When tetragonal Pd4In3 [I4/mmm, no. 139] is calculated with SOGGA11, the enthalpy of formation is -0.40 eV per atom.
We ran DFT (PBEsol) on monoclinic Ge3Si3C2 [Pm, no. 6] and found that its density of states within about 0.2 eV of the Fermi energy is 0.197 states/eV per atom.
When orthorhombic Y2Ir2Co [Immm, no. 71] (external pressure of 15 GPa) is calculated with MS1, the density of states within about 0.2 eV of the Fermi energy is 0.717 states/eV per atom, the electron spin polarization in an energy window around E_F is -11.79 % and the maximum local spin moment is 1.679 μB.
When a two-dimensional structure of Sb4S3Se3 is calculated with HSE06@PBE (remark: doubtful), the VBM depth below vacuum is 5.85 eV.
When YRu3AlSn [P6/mmm] is calculated with optPBE-vdW, the average volume per atom is 18.5 Å^3/atom.
When tetragonal Fe2Pt3Ni2 [I4mm, no. 107] is calculated with EAM (force field) (remark: doubtful: it relaxed to a cell whose proportions differ from the given one's by over 8%), the elastic modulus C44 is 105.3 GPa, the Hill-averaged Poisson ratio is 0.387, the longitudinal sound speed in the polycrystalline material is 3.914 km s⁻¹, the v_t (polycrystal) is 1.681 km s⁻¹ and the Debye temperature from elastic wave velocities is 244.8 K.
When tetragonal Ni2GeSi [P4/nmm, no. 129] is calculated with DFT-LDA (remark: doubtful: it includes the strain energy of another functional's geometry), the enthalpy of formation is -0.37 eV per atom.
We ran DFT (PBEsol) on cubic SrS (strontium sulfide) [Pm-3m, no. 221] (external pressure of 1.5 GPa) and found that its electron band mass is 0.32 m0.
We ran HSE06+D3 on monoclinic ZrS3 (zirconium trisulfide) [P2_1/m, no. 11] and found that its calculated minimum direct band gap is 2.037 eV and its hole effective mass (harmonic mean over directions) is 0.707 m0. When it is measured, the smallest direct gap is 2.57 eV (ZrSe3 type, single crystal, E perpendicular to b, optical absorption) and the hole mass is 0.87 m_e (along b, nano-ARPES).
We ran HSE06+D3(BJ) on trigonal Hf3Ti2Se9Te [P3m1, no. 156] (-4.5% [11-20] uniaxial strain, lateral dimensions fixed) and found that its calculated E_gap is 0.00 eV.
When trigonal Fe2Sn [P-3m1, no. 164] is calculated with r2SCAN meta-GGA, the enthalpy of formation is 0.23 eV per atom.
When rhombohedral EuPtAl2 [R-3m, no. 166] is calculated with DFT (PBEsol) (remark: without LO-TO splitting), the highest-frequency Γ mode without LO–TO splitting is 348 cm^-1.
When tetragonal NbZn2 [I4/mmm, no. 139] is calculated with r2SCAN meta-GGA, the enthalpy of formation is -0.13 eV per atom.
We ran PET-OMAD-S (machine-learned potential) on tetragonal Ta6ZnAu [P4/mmm, no. 123] and found that its bulk modulus K is 180 GPa.
When cubic AgSbF6 (silver hexafluoroantimonate) [Fm-3m, no. 225] is calculated with HSE06 hybrid DFT, the calculated E_gap is 3.33 eV.
When rhombohedral NbS2 (niobium disulfide) [R-3m, no. 166] (+1.5% uniaxial strain parallel to [1-100]) is calculated with rVV10, the density of states within about 0.2 eV of the Fermi energy is 0.674 states/eV per atom, the mean magnitude of the group velocity on the Fermi surface is 3.991 10⁵ m/s, the strain energy per atom is 1.777 meV per atom and the tension-positive uniaxial stress is 1.851 GPa.
When hexagonal Hf3Pt2CoAl3 [P-62m, no. 189] is calculated with SevenNet-l3i5 (machine-learned potential), the average volume per atom is 17.1 Å^3/atom.
When ZrScZn4 [P63mc] (on the lattice of ScAgZn4) is calculated with PET-OMAD-S (machine-learned potential), the G_Hill is 54.12 GPa, the E_VRH is 140.0 GPa, the elastic modulus C11 is 201.1 GPa, the elastic modulus C12 is 80.77 GPa, the elastic modulus C13 is 77.16 GPa and the elastic modulus C33 is 154.7 GPa.
We ran DFT (PBEsol) on trigonal MgCdZn4O6 [P3, no. 143] and found that its enthalpy of formation is -1.61 eV per atom.
When orthorhombic W3MoO12 [Pmmm, no. 47] (ε_biax = +1.6% in the (010) plane) is calculated with HSE06@PBE, the calculated minimum direct band gap is 1.976 eV.
We ran r2SCAN meta-GGA on V8Zn [I4/mmm] (-0.5% uniaxial strain along [100]) and found that its strain energy per atom is -0.156 meV per atom and its tension-positive uniaxial stress is 0.139 GPa.
When TiS [P-6m2] (+2.4% biaxial strain in the (11-20) plane) is calculated with MVS, the density of states within about 0.2 eV of the Fermi energy is 0.149 states/eV per atom.
When orthorhombic Ge2SnSeTe2 [Immm, no. 71] is calculated with DFT (PBEsol), the density ρ is 6.387 g/cm3, the mean nearest-neighbour distance is 2.898 Å, the cell length a is 4.185 Å, the unit-cell parameter b is 5.913 Å, the lattice constant c is 12.57 Å and the average nearest-neighbor distance at the 6-coordinate Ge site is 2.922 Å.
We ran HSE06 hybrid DFT on rh-indium oxide (shear strain of +1.5% between the [0001] and [1-100] directions) and found that its mean nearest-neighbour distance is 2.125 Å, its shortest bond length from O to its first coordination sphere is 2.122 Å and its longest O bond length in the first coordination shell is 2.272 Å.